AlAs by DFT-r2SCAN => calculated energy gap 1.81 eV [lab value: band gap = 2.1 eV (zinc blende, photoresponse of surface barrier contact)]
CoAuCuIn (#216) by DFT-r2SCAN => density of states within about 0.4 eV of the Fermi energy 0.442 states/eV per atom
Ba2AgSb (#225), (1 1 0)-oriented surface, film thickness 5.8 Å by DFT-PBEsol => calculated energy gap 0.00 eV
rutile TiO2, (0 0 1)-oriented surface, film thickness 7.4 Å by TPSS (remark: doubtful: it includes the strain energy of another functional's geometry) => surface energy σ 1.72 J m⁻² [lab value: TiO2 (rutile, P42/mnm): mean surface energy = 2.2 J/m² (calorimetry)]
ordered Al0.625Ga0.375P0.875Sb0.125 (#8) by DFT-PBE => hole conductivity effective mass (directional harmonic mean) 0.289 m_e, enthalpy of mixing ΔH_mix from the Cm end members Ga8P7Sb and Al8P7Sb 5.497 meV/atom
ordered Sr0.5Ca0.5MoO4 (#82) by DFT-PBEsol (remark: doubtful: it includes the strain energy of another functional's geometry) => formation enthalpy -2.62 eV/atom
Al2PAs (Cm), Cd substituting for Al (site 2 of 6), 1 in 18 by PW91 => calculated largest gap near EF 1.216 eV, calculated HOMO-LUMO gap 0.000 eV
MgMnS2 (#8), (0 1 0)-oriented surface, film thickness 3.6 Å by DFT-PBE (remark: not the ground state) => conduction band minimum below the vacuum level 3.99 eV
Ni2Au3Al3 (#99) by PET-OMat-S (machine-learned potential) => cell volume per atom 14.9 Å³/atom
AlGaNAs (#156) by DFT-PBEsol => density of states within about 0.4 eV of the Fermi energy 0.136 states/eV per atom
NbWSi4 (#65), neutral V_{Nb} center, 36-atom simulation cell, with respect to the elemental phases by DFT-r2SCAN (remark: doubtful: it includes the strain energy of another functional's geometry) => E_f 4.12 eV
h-BN-type MgO, (0001)-oriented surface, film thickness 6.3 Å by DFT-HSE06 => calculated energy gap 4.73 eV [lab value: bulk MgO (Fm-3m): band gap = 7.8 eV (direct)]
ordered W0.25Mo0.75S2 (#8), 2D slab, 2-layer-thick film by PBE+D3(BJ) (remark: doubtful) => ionisation energy 5.30 eV
3R-NbSe2 (#160) by DFT (LDA) => calculated energy gap 0.00 eV [lab value: NbSe2 (P63/mmc): band gap = 0 eV (a metal, no gap)]
CdZn7S8 (P3m1), P substituting for S (site 3 of 8), 4.17% P by DFT-r2SCAN (remark: doubtful) => total spin magnetic moment of the cell 0.191 μB, maximum site-projected spin moment 0.028 μB
InGaN2 (P-4m2), Pb substituting for In, under -0.5% of biaxial strain in the (001) plane (on the ordered crystal's own axes), 1 in 8 by PBE+D3(BJ) (remark: doubtful: it includes the strain energy of another functional's geometry) => energy of substitution 2.26 eV
Y4AsO4Cl (P2/m), N substituting for O (site 1 of 2), 25% N by DFT-r2SCAN => lattice constant a 6.674 Å, b lattice parameter 3.749 Å, c-axis lattice parameter 7.079 Å, ⟨dNN⟩ (dopant site, 4-fold coordination) 2.246 Å, ΔV/V (per-atom volumes) 2.938 %
TiWGe2Si2 (#22) by DFT-PBE => density of states within about 0.2 eV of the Fermi energy 0.391 states/eV per atom
In3AlGa2N6 (P31m), neutral N vacancy (next to 1 Ga and 3 In), 36-atom cell, from the pure elements by revTPSS (remark: doubtful: it includes the strain energy of another functional's geometry) => E_f 0.87 eV
Cs6InAs3 (#11), (0 1 0)-oriented surface, film thickness 9.7 Å by DFT-PBE => ionisation energy 1.87 eV
GaP, neutral Ga_{i} center, phosphorus-rich, 32 atoms/cell by PBE+D3(BJ) (remark: doubtful: it includes the strain energy of another functional's geometry) => E_f 4.31 eV
Janus SnSSe (P3m1), sheet, 3 layers by HSE06@PBE => calculated energy gap 1.27 eV [lab value: SnSSe (alloy, P-3m1): band gap = 1.59 eV (nanostructure, diffuse reflectance)]
cubic K2CrF6 (#225) by DFT-PBEsol => formation enthalpy -2.74 eV/atom
WSeTe (#187), Nb_{W} center (next to 6 Te), 1 out of 8 by r2SCAN+rVV10 => calculated largest gap near EF 0.339 eV, calculated HOMO-LUMO gap 0.000 eV
ordered Hf0.5Zr0.5PCl (#6), 2D slab, number of layers: 1 by DFT (LDA) => calculated energy gap 1.94 eV
Zn3S2Se (R3m), (11-20) surface, 7.7 Å film by HSEsol => ionisation energy 6.73 eV
Sc5GaN6 (#164) by rev-vdW-DF2 => calculated largest gap near EF 0.267 eV, calculated HOMO-LUMO gap 0.267 eV
GaAl2Sb3 (#156), (11-20)-oriented surface, film thickness 8.8 Å by LAK => ionisation energy 4.93 eV
MgCd2S3 (Pmn21), Sb substituting for S (next to 4 Cd), 16.7% Sb by revPBE+D3(BJ) => calculated HOMO-LUMO gap 0.000 eV
AlInGa2Zn2O8 (C2/m) by PBE+U => cell volume per atom 11.1 Å³/atom
In2GaAlO6 (P-6m2), Hg substituting for In, 1 in 6 by DFT-PBEsol => total spin magnetic moment of the cell 1 μB, maximum site-projected spin moment 0.142 μB
CuInSnO4 (#74) by DFT (LDA) => magnetic moment 0.03 μB per atom